compound  space group  theory  remark  result  measured
Ce$_2$PtP$_2$O  C2/m  r²SCAN  -  calculated band gap 0.00 eV  -
Nd$_2$AlO$_3$N  I4mm  HSE06  4f levels left out  calculated band gap 2.03 eV  -
ZnSnF6  P-31c  r²SCAN shifted to the HSE06 gap  -  refractive index at long wavelengths 1.48; electronic permittivity 2.18; refractive index at 589 nm 1.49; birefringence at long wavelengths 0.007; birefringence at 589 nm 0.007; Abbe number 80  -
ordered K$_2$CdSn$_{0.5}$Ge$_{0.5}$  Amm2  r²SCAN  -  nearest neighbours (Cd–Ge) 2.61 Å; nearest neighbours (Cd–Sn) 2.77 Å; nearest neighbours (K–K) 3.62 Å; nearest neighbours (K–Ge) 3.65 Å  -
BaCu$_2$In$_3$  P6/mmm  r²SCAN  -  states at the Fermi level 0.35 per eV per atom  -
SrAg$_3$Ga$_3$  R-3m  r²SCAN  -  electrons per atom (filled shells, Ag 4d) 9.8; band centre from the Fermi level (filled shells, Ag 4d) -5.15 eV; electrons per atom (filled shells, Ga 4s) 1.3; band centre from the Fermi level (filled shells, Ga 4s) -6.10 eV; electrons per atom (filled shells, Ga 4p) 2.4; band centre from the Fermi level (filled shells, Ga 4p) -3.27 eV  -
C3H4N4O2  P21/c  r²SCAN+rVV10 shifted to the HSE06 gap  -  refractive index at long wavelengths 1.64; electronic permittivity 2.70; refractive index at 589 nm 1.66; birefringence at long wavelengths 0.195; birefringence at 589 nm 0.205; Abbe number 53  -
Ba2ZnNpS5  Cmc21  r²SCAN+rVV10  -  calculated least direct gap 1.19 eV; calculated band gap with spin-orbit coupling 1.07 eV  -
CsRbKSb  P-3m1  r²SCAN+rVV10  -  mean Bader basin volume (Cs) 45.1 Å³; mean Bader basin volume (Rb) 35.4 Å³; mean Bader basin volume (K) 27.6 Å³; mean Bader basin volume (Sb) 76.8 Å³  -
Y4RuIn3  P4/mmm  r²SCAN  -  shear modulus 27.1 GPa; Young's modulus 72.1 GPa; Poisson ratio 0.33; density 6.73 g/cm³; hydrostatic bulk modulus 70.6 GPa; universal anisotropy index 6.4  -
La$_2$PdAu  P2$_1$/m  r²SCAN  -  width of hyperbolic range 0.00 eV; mean interband ε2 from 800 to 2500 nm 26  -
Co$_3$Pt$_{12}$Cu  P4/mmm  r²SCAN  -  sizes of spin moments (with spin-orbit coupling, Co) 2.29 μB; net spin moment (with spin-orbit coupling) 8.83 μB per formula unit  -
Ca$_2$CdSb$_2$  Pnma  r²SCAN+rVV10  -  volume 29.3 Å³ per atom  volume = 29.25 Å³/atom (120 K, diffraction)
Mg$_4$NiPtIn$_2$  P-6m2  r²SCAN  -  unscreened plasma energy of free electrons 5.41 eV; least unscreened plasma energy over polarisations 4.02 eV; lowest plasmon 12.90 eV; plasmonic quality −ε1/ε2 at 633 nm 0.11; sunlight absorbed by an opaque piece 38 %; daylight through a 10 nm film 23 %  -
Ba$_2$SrMg$_3$  P4/mmm  r²SCAN  -  width of hyperbolic range 0.00 eV; mean interband ε2 from 800 to 2500 nm 23  -
K$_2$CdPdF$_6$  Fm-3m  r²SCAN  -  electrons per atom (filled shells, F 2p) 5.7; band centre from the valence band top (filled shells, F 2p) -3.96 eV  -
La$_2$MgNiO$_6$  R-3  r²SCAN+U  -  bulk over shear modulus 2.20; longitudinal sound speed 6.37 km/s; transverse sound speed 3.39 km/s; mean sound speed 3.79 km/s; Debye temperature 501 K; minimum lattice thermal conductivity 1.4 W/(m K)  -
ordered Ta$_{2.5}$Nb$_{0.5}$Mo$_2$  P4/mmm  r²SCAN  -  bulk modulus 225 GPa  -
SmPdSn  Pnma  r²SCAN  -  states at the Fermi level per eV per atom of its element (Sm 5d) 0.67; states at the Fermi level per eV per atom of its element (Pd 4d) 0.27; states at the Fermi level per eV per atom of its element (Sn 5s) 0.028; states at the Fermi level per eV per atom of its element (Sn 5p) 0.55  -
Y2ScAl  Imm2  r²SCAN  -  elastic constant (C11) 89.1 GPa; elastic constant (C12) 43.7 GPa; elastic constant (C13) 36.3 GPa; elastic constant (C22) 106 GPa; elastic constant (C23) 11.6 GPa; elastic constant (C33) 115 GPa  -
Zr$_2$Ni$_3$IrSi$_4$  P-4m2  r²SCAN  -  formation energy -0.89 eV per atom  -
Sc3Pd2Ga9  Immm  r²SCAN  -  plasma frequency 2.46 eV; rms Fermi velocity 4.21 ×10⁵ m/s; resistivity times mean free path 39.3 ×10⁻¹⁶ Ω m²; lowest plasma frequency 2.25 eV; highest plasma frequency 2.81 eV; resistivity times mean free path along best axis 32.8 ×10⁻¹⁶ Ω m²  -
LiSc$_5$S$_8$  F-43m  r²SCAN  -  electrons per atom (filled shells, Sc 3d) 1.6; electrons per atom (filled shells, S 3p) 4.9; band centre from the valence band top (filled shells, S 3p) -1.76 eV  -
RbLi6IrO6  R-3m  r²SCAN  -  electron density of states mass 13 m_e; effective density of conduction states at 300 K 1.2e+21 per cm³; distance to the next conduction band of its spin 0.00 eV; hole mass 11 m_e; hole density of states mass 11 m_e; effective density of valence states at 300 K 8.8e+20 per cm³  -